Calculated properties

## NiFe [Pm-3m], at 7.5 GPa
SCAN results
magnetic moment per atom: 1.85 μB/atom
observed: NiFe (alloy, Fm-3m) at ambient pressure: saturation moment per atom = 1.64 μB (magnetic induction)

## CdCuAl4O8 [F-43m, no. 216], -1% isotropic strain within the (001) plane
vdW-DF results
magnetic moment per atom: 0.07 μB/atom

## rock-salt TmAs
DFT-PBEsol results
magnetic moment per atom: 0.80 μB/atom

## VPtTe4 [P2/m, no. 10], +2% biaxial (001) strain at constant perpendicular cell length
PBE+D3(BJ) results
magnetic moment per atom: 0.27 μB/atom

## Pb2MnSb6O18 [R3m, no. 160]
DFT-r2SCAN results
magnetic moment per atom: 0.18 μB/atom

## MnSiN2 [Cm], -4.5% uniaxial strain along [001]
DFT-PBE results
magnetic moment per atom: 0.00 μB/atom

## ScMn5Sn2C2 [I4/mmm, no. 139]
DFT-PBE results
magnetic moment per atom: 1.42 μB/atom

## Ni [Fm-3m]
DFT-r2SCAN results
magnetic moment per atom: 0.73 μB/atom
observed: saturation moment per atom = 0.6 μB (bulk value)

## Gd2Ni2Cd [P4/mbm, no. 127]
PBE+U results
magnetic moment per atom: 2.93 μB/atom

## FePtPd6 [Cmcm, no. 63]
DFT-PBEsol results
magnetic moment per atom: 0.64 μB/atom

## ScNi5 [P6/mmm, no. 191], -1.2% isotropic strain within the (10-10) plane
DFT-PBE results
magnetic moment per atom: 0.24 μB/atom

## Fe4C [Pm-3m, no. 221], FM ordering
DFT (LDA) results
remark: doubtful
magnetic moment per atom: 1.53 μB/atom

## ScAu2NiO4 [P-3m1]
DFT-r2SCAN results
remark: not the ground state
magnetic moment per atom: 0.12 μB/atom

## MnSnNP [P3m1, no. 156], -0.5% uniaxial deformation along [1-100]
DFT-PBE results
magnetic moment per atom: 0.54 μB/atom

## Zn2FeBiO6 [Cmc21, no. 36]
DFT-r2SCAN results
magnetic moment per atom: 0.48 μB/atom

## Fe3Co2Ni7 [Amm2, no. 38]
DFT-PBEsol results
magnetic moment per atom: 1.30 μB/atom